Simulation summary

* Mg2TiGeO6 (R3): GW (G₀W₀@PBE) calculated minimum vertical band gap 5.351 eV
* anti-rutile Ti2N, under biaxial strain of -0.8% in the (001) plane: r2SCAN meta-GGA unit-cell edge length a 4.903 Å, lattice parameter c 3.040 Å, mass per unit volume 4.987 g/cm^3, avg. NN distance rNN 2.056 Å, d_min(Ti–first shell) 2.056 Å, distance from titanium to the furthest atom in its first coordination sphere 2.074 Å [measured: unstrained Ti2N (P42/mnm): density 4.913 g/cm³ (X-ray density); unstrained Ti2N (ε, tetragonal, P42/mnm): a = 4.94, c = 3.03 Å]
* SrSnHfTiO6 (F-43m): DFT (PBEsol) unit-cell edge length a 7.989 Å, mass per unit volume 6.887 g/cm^3, avg. NN distance rNN 2.132 Å
* BAlAsSb (R3m): DFT (PBE) frequency of the lowest Γ-point optical mode (negative values denote imaginary frequencies) 78.14 cm⁻¹
* GeSi2O6 (C222), +1.5% uniaxial strain along [001]: DFT-LDA volume 14.4 Å^3/atom
* ReMn2Cu3Al6 (C2/m): PET-OMat-S (machine-learned potential) incompressibility 134 GPa
* Mg4Te3Se (P-43m): PET-OMat-S+D3(BJ) (machine-learned potential) volume 31.1 Å^3/atom
* Hf3CoPd2Ge3 (Amm2), shear strain of +2.25% between the [010] and [100] directions: DFT (PBE) N(E) within ~0.2 eV of EF 0.590 states/eV per atom, elastic strain energy 2.348 meV/atom, shear component of the stress tensor 2.021 GPa
* Ba2TiPbO6 (Fm-3m): HSE06 hybrid DFT calculated minimum vertical band gap 3.001 eV
* GaAl3O6 (R-3), R-3 atomic arrangement with 12% mixed pairs: r2SCAN meta-GGA (remark: doubtful: it includes the strain energy of another functional's geometry) formation energy -3.05 eV per atom
* WMoSe2Te2 (P3m1), shear strain of +2.25% between the [11-20] and [0001] directions: HSE06@PBE calculated minimum vertical band gap 1.770 eV
* SmYAu2Bi4 (P4mm): MACE-MPA-0 (machine-learned potential) formation energy -0.55 eV per atom
* ZrRuSi (P-62m), +3% biaxial strain in the (11-20) plane: r2SCAN meta-GGA volume 16.5 Å^3/atom [measured: unstrained ZrRuSi (P-62m): volume 15.78 Å³/atom (diffraction)]
* AlN, under biaxial strain of -0.5% in the (10-10) plane: DFT (PBE) conduction-band effective mass 0.30 m0
* Heusler VMn2Al (Fm-3m): DFT-LDA (remark: doubtful) N(E) within ~0.4 eV of EF 0.753 states/eV per atom, maximum spin magnetic moment on a single atom 1.243 Bohr magnetons [measured: ordered moment 1.5 μB (for Mn, give or take 0.3, by neutron diffraction)]
* B2NP (P3m1): GFN1-xTB (tight binding) volume 9.0 Å^3/atom
* InFeO3 (R32), under uniaxial strain of -1.5% in the [0001] direction: DFT (PBE) volume 11.7 Å^3/atom [measured: unstrained InFeO3 (P63/mmc): volume 11.67 Å³/atom (296 K, diffraction)]
* L12 LaPd3: DFT (PBE) avg. NN distance rNN 2.991 Å, unit-cell edge length a 4.230 Å, average nearest-neighbor distance at the 12-coordinate Pd site 2.991 Å [measured: a = 4.233 Å (ordered Cu3Au type)]
* orthorhombic CaF2: PET-OMAD-S (machine-learned potential) volume 12.2 Å^3/atom [measured: CaF2 (Fm-3m): volume 13.58 Å³/atom (diffraction)]
* 8H-ZnS (P63mc), -1.5% biaxial strain in the (0001) plane: MACE-MPA-0 (machine-learned potential) elastic strain energy 4.366 meV/atom, average of the two in-plane principal stresses (tension taken as positive) -2.361 GPa
* Li3BiO4 (Pmn21): DFT (PBE) harmonic mean of the directional hole effective masses 1.095 m0
* α-PbO2-type TiO2: GFN1-xTB (tight binding) (remark: doubtful) conduction-band effective mass 4.18 m0 [measured: TiO2 (anatase, I41/amd): electron mass 1 m_e (smallest effective mass, slightly oxygen-deficient)]
* W2Hf3C5 (I-4m2): SCAN (remark: doubtful: it includes the strain energy of another functional's geometry) formation energy -0.07 eV per atom
* Ti5Sn3 (P63/mcm): BLYP N(E) within ~0.4 eV of EF 1.066 states/eV per atom
* Cs2LiSbI6 (Fm-3m): r2SCAN meta-GGA harmonic mean of the directional hole effective masses 1.005 m0
* TaNb2V2N5 (R3m), at 8 GPa: DFT (PBE) unit-cell edge length a 3.018 Å, lattice parameter c 37.07 Å, mass per unit volume 9.178 g/cm^3, avg. NN distance rNN 2.121 Å, d_min(Ta–first shell) 2.159 Å, distance from tantalum to the furthest atom in its first coordination sphere 2.159 Å
* Ti2CuAl3 (Cm), under biaxial strain of +0.75% in the (010) plane: r2SCAN meta-GGA N(E) within ~0.2 eV of EF 0.686 states/eV per atom, elastic strain energy 0.885 meV/atom, average of the two in-plane principal stresses (tension taken as positive) 1.268 GPa
* MgGa2GeN4 (I-4), +0.75% biaxial strain in the (001) plane: DFT (PBEsol) volume 11.6 Å^3/atom
* Os2HgZn4Ga (R-3m): WC calculated band gap Eg 0.00 eV
* NaLiNb2O6 (R3): vdW-DF2 harmonic mean of the directional hole effective masses 2.646 m0
* hexagonal GaP: DFT (PBEsol) volume 20.1 Å^3/atom [measured: GaP (F-43m): volume 20.24 Å³/atom (diffraction)]
* ZnSe, (111) biaxial strain, ε∥ = +3%, ε⊥ = 0: DFT (PBE) elastic strain energy 16.18 meV/atom, average of the two in-plane principal stresses (tension taken as positive) 3.573 GPa